When ZrSnS4 (I-4) is calculated with SOGGA11-X, the computed smallest direct gap is 4.423 eV.
When RaS (P63/mmc) is calculated with PET-MAD-S 1.6+D3(BJ) (machine-learned potential), the volume is 35.3 Å³/atom.
We ran PBEsol on FeCo2NiN (P4/mmm) (on the lattice of FeCo2PdN) and found that its computed band gap is 0.00 eV.
We ran BLYP on Sr<sub>2</sub>CaAl<sub>3</sub> (P4/mmm, #123) and found that its density of states within about 0.2 eV of the Fermi level is 0.612 states/eV per atom.
We ran LDA on MgCdHg<sub>2</sub>S<sub>4</sub> (I-42m, #121) and found that its mean electron mass is 0.07 m_e.
We ran HSE06 on CaRhAs (P-6m2) and found that its density of states within about 0.2 eV of the Fermi level is 0.521 states/eV per atom and its mean Fermi velocity is 5.747 10⁵ m/s.
We ran r2SCAN+rVV10 on La<sub>2</sub>CuAg (R3m, #160) and found that its energy of formation is 0.02 eV/atom.
When InGeTe<sub>3</sub> (R-3, #148) is calculated with vdW-DF3-opt1 (remark: doubtful), the mean electron mass is 0.07 m_e.
We ran r²SCAN on CsAgZnTe2 (I-4m2) and found that its energy of formation is -0.68 eV/atom.
When NiAu<sub>4</sub>In (P4/mmm, #123) is calculated with OFR2, the energy of formation is 0.00 eV/atom.
We ran PET-OMAD-S (machine-learned potential) on GaAl2As2Sb (I-4m2) and found that its shear modulus (Hill average) is 32.37 GPa, its Young's modulus (Hill average) is 82.13 GPa, its elastic constant C11 is 107.8 GPa, its elastic constant C12 is 24.84 GPa, its elastic constant C13 is 44.97 GPa and its elastic constant C33 is 87.14 GPa.
When InAl<sub>3</sub>Sb<sub>4</sub> (I-42m, #121) ((100) plane strained biaxially by +2%, remaining dimensions unchanged) is calculated with PBEsol, the lowest optical phonon at the zone centre (negative if imaginary) is 56.33 cm⁻¹.
When CdInPSe (R3m, #160) is calculated with PBEsol, the hole mass (harmonic mean over directions) is 0.110 m_e, the shear modulus (Hill average) is 23.14 GPa, the Young's modulus (Hill average) is 61.49 GPa, the elastic constant C11 is 95.87 GPa and the elastic constant C12 is 42.76 GPa.
We ran r2SCAN+rVV10 on Pt<sub>2</sub>AgAu<sub>5</sub> (I4/mmm, #139) (ε_[110] = -1%, uniaxial) and found that its computed band gap is 0.00 eV.
When CaTiF<sub>6</sub> (Fm-3m, #225) (ε_[110] = +1%, uniaxial) is calculated with r²SCAN, the computed band gap is 5.38 eV.
When NaAgF<sub>6</sub> (R-3, #148) (uniaxial strain ∥ [1-100]: +2%, transverse dimensions constant) is calculated with PBEsol, the lowest optical phonon at the zone centre (negative if imaginary) is 71.84 cm⁻¹, the mean electronic relative permittivity is 2.689 and the long-wavelength refractive index (mean over directions) is 1.640.
We ran r²SCAN on B2 PdAl (Pm-3m) (+2.25% shear strain between [110] and [001]) (remark: without LO-TO splitting) and found that its top optical phonon is 252 cm-1.
When MgVGe (P4/nmm, #129) is calculated with r2SCAN+SOC, the density of states within about 0.2 eV of the Fermi level is 0.527 states/eV per atom.
We ran PET-OMat-S (machine-learned potential) on Mn<sub>2</sub>InAl (P4/mmm, #123) and found that its lowest optical phonon at the zone centre (negative if imaginary) is 112.4 cm⁻¹.
We ran PBEsol+DMFT on MnSeF (P3m1) (+0.75% shear strain between [11-20] and [1-100]) and found that its computed band gap is 0.00 eV.
We ran PBEsol on Sr<sub>4</sub>N<sub>2</sub>Se (Cmcm, #63) (remark: doubtful) and found that its mean electronic relative permittivity is 7.475 and its long-wavelength refractive index (mean over directions) is 2.734.
When TaVGe (P-62m) is calculated with HSE06, the computed band gap is 0.00 eV.
We ran BLYP on trigonal RbScGeCl6 (P312) and found that its elastic constant C33 is 12.65 GPa, its elastic constant C44 is 5.25 GPa, its Poisson's ratio (Hill average) is 0.320, its longitudinal speed of sound in a polycrystal is 3.016 km/s, its transverse speed of sound in a polycrystal is 1.551 km/s and its elastic Debye temperature is 159.5 K.
When LuMoO4Cl (P-1) (-1% biaxial strain in the (001) plane) is calculated with r²SCAN, the lattice constant a is 5.825 Å, the lattice constant b is 6.401 Å, the lattice constant c is 6.886 Å, the density is 5.318 g/cm³, the mean distance to the nearest neighbour is 1.955 Å and the shortest distance from Cl to its first shell of neighbours is 2.671 Å. When LuMoO4Cl (P-1) is measured, a = 5.914, c = 6.814 Å (on the paper's own axes).